DFT results

When orthorhombic SrFe$_2$O$_3$ (Cmmm) is calculated with DFT-PBEsol, the calculated electronic band gap is 0.00 eV.
When trigonal GeGa$_3$SbSe$_7$ (P3m1) is calculated with rev-vdW-DF2, the density of electronic states g(E) within roughly 0.4 eV on either side of the Fermi level is 0.186 states/eV per atom.
We ran DFT-PBE on orthorhombic CsAlSeTe (Fmmm) (+3% uniaxial strain along [010]) and found that its cell length a is 6.990 Å, its cell parameter along the b axis is 12.79 Å, its c lattice constant is 12.99 Å, its calculated density is 4.190 g/cm^3, its average nearest-neighbour interatomic distance is 2.771 Å and its shortest Cs nearest-neighbour distance is 3.495 Å.
When trigonal Hf$_2$SnSe$_6$ (P-3m1) is calculated with rev-vdW-DF2, the calculated smallest direct gap is 0.923 eV.
We ran DFT-r2SCAN on monoclinic ordered Sn$_{0.3}$Ge$_{0.4}$Si$_{0.3}$ (Cm) and found that its cell length a is 13.75 Å, its cell parameter along the b axis is 4.129 Å, its c lattice constant is 10.12 Å, its calculated density is 4.841 g/cm^3, its average nearest-neighbour interatomic distance is 2.477 Å and its conventional unit-cell parameter β is 119.3 deg.
We ran DFT-PBE on orthorhombic TaRuRhCo (Pmmm) (at 5 GPa) and found that its cell length a is 3.754 Å, its cell parameter along the b axis is 3.794 Å, its c lattice constant is 3.835 Å, its calculated density is 13.49 g/cm^3, its average nearest-neighbour interatomic distance is 2.669 Å and its shortest Ta nearest-neighbour distance is 2.669 Å.
When monoclinic Sc$_4$AlInN$_6$ (C2/m) (-0.5% uniaxial strain along [010]) is calculated with PET-OMAD-S (machine-learned potential), the average volume per atom is 10.9 Å^3/atom.
We ran PBE+D3 on tetragonal Ba$_2$SnPbO$_6$ (P4/mmm) and found that its heat of formation is -2.01 eV per atom.
When orthorhombic InSb (Pmmn) is calculated with PET-OMAD-S (machine-learned potential), the average volume per atom is 26.6 Å^3/atom. Experiment gives InSb (F-43m) a volume of 33.98 Å³/atom (diffraction).
We ran PET-OMat-S (machine-learned potential) on PdPt2Co3O6 (C2/m) (+1.2% biaxial strain in the (001) plane) and found that its average volume per atom is 10.7 Å^3/atom.
We ran DFT-PBEsol on rhombohedral Tl$_4$AsF (R-3m) and found that its average volume per atom is 25.5 Å^3/atom.
We ran HSE06@PBE on β-Li$_3$N (P6$_3$/mmc) and found that its calculated electronic band gap is 2.31 eV. In the lab, Li3N (P6/mmm) shows a band gap of 2.2 eV (300 K).
We ran DFT-PBEsol on tetragonal RhAl$_2$ (P4/mmm) and found that its density of electronic states g(E) within roughly 0.2 eV on either side of the Fermi level is 0.414 states/eV per atom, its Fermi velocity averaged over the Fermi surface is 7.323 10⁵ m/s, its polycrystalline shear modulus in the Voigt-Reuss-Hill approximation is 68.77 GPa, its Hill Young's modulus E$_H$ is 176.9 GPa, its c$_{11}$ is 261.3 GPa and its c$_{12}$ is 42.91 GPa.
When tetragonal ordered Hf$_{0.5}$Zr$_{0.5}$GeO$_4$ (I-4) (+1% biaxial strain in the (001) plane) is calculated with DFT-PBE, the average volume per atom is 10.8 Å^3/atom.
When tetragonal ordered MnSe$_{0.5}$Te$_{0.5}$ (P-4m2) (on the lattice of Zn2SeTe) is calculated with DFT-PBEsol, the net magnetic moment μ is 2.27 μ_B/atom.
When tetragonal BiCuSeO (P4/nmm) (-2% biaxial strain in the (110) plane) is calculated with DFT-PBEsol, the average volume per atom is 16.5 Å^3/atom.
When tetragonal SrMgF$_4$ (P4/mmm) is calculated with DFT-PBEsol, the average volume per atom is 13.0 Å^3/atom. Experimentally, SrMgF4 (P21) has a volume of 13.31 Å³/atom (298 K, diffraction).
We ran DFT-PBEsol on tetragonal CdTiCo$_6$C$_2$ (P4/mmm) and found that its incompressibility is 251 GPa.
When MgTiCo6C2 (P4/mmm) (-2% uniaxial strain along [100]) is calculated with DFT-PBEsol (remark: doubtful: the average over energy may be far from the value at the Fermi level itself, and can even change the other way), the density of electronic states g(E) within roughly 0.2 eV on either side of the Fermi level is 0.444 states/eV per atom.
We ran revPBE on cubic perovskite PbZrO$_3$ and found that its average volume per atom is 14.8 Å^3/atom. In experiments on PbZrO3 (Pbam), the volume is 14.27 Å³/atom (100 K, diffraction).
We ran PET-OMAD-S+D3(BJ) (machine-learned potential) on Li8HfO6 (R-3) (-1.2% biaxial strain in the (11-20) plane) and found that its average volume per atom is 8.3 Å^3/atom.
When trigonal MoZrCrN$_3$ (P3m1) is calculated with DFT-PBE (remark: not the ground state), the calculated electronic band gap is 0.00 eV.
When monoclinic MgAl$_5$ (P2/m) is calculated with MACE-MPA-0 (machine-learned potential), the heat of formation is 0.01 eV per atom.
We ran r2SCAN+rVV10 on TiHfSe2Te2 (Pm) and found that its average volume per atom is 26.5 Å^3/atom.
We ran DFT-PBE on rhombohedral K$_4$ZnAsP (R3m) (+1.5% uniaxial strain along [11-20]) (remark: doubtful) and found that its directionally averaged hole effective mass (harmonic mean) is 2.221 m_0.
We ran DFT-r2SCAN on ZnGeO3 (R3c) (on the lattice of ZnSnO3) and found that its average nearest-neighbour interatomic distance is 1.939 Å and its average Ge-site bond length (6 nearest neighbors) is 2.047 Å.
We ran revPBE on trigonal RuCoNiSi$_6$ (P3m1) and found that its density of electronic states g(E) within roughly 0.2 eV on either side of the Fermi level is 0.369 states/eV per atom.
We ran DFT-r2SCAN on Ni (Fm-3m) and found that its Debye temperature from elastic wave velocities is 515.3 K. Experimentally, it has a Debye temperature of 375 K (coarse-grained).
We ran DFT-PBEsol on Ag12Sn3Sb (Pmm2) (-4.5% uniaxial strain along [100]) and found that its average volume per atom is 18.1 Å^3/atom.
When Sc2GaAlO6 (R3) is calculated with SevenNet-0 (machine-learned potential) (remark: without LO-TO splitting), the highest phonon wavenumber at q = 0 (without LO–TO splitting) is 656 cm^-1.
When In6NP3Sb2 (P3m1) (-2.4% uniaxial strain along [1-100]) is calculated with DFT-PBE, the average volume per atom is 27.4 Å^3/atom.
We ran HSE06@PBE on ZnB2I8 (P-3m1) and found that its calculated electronic band gap is 1.07 eV.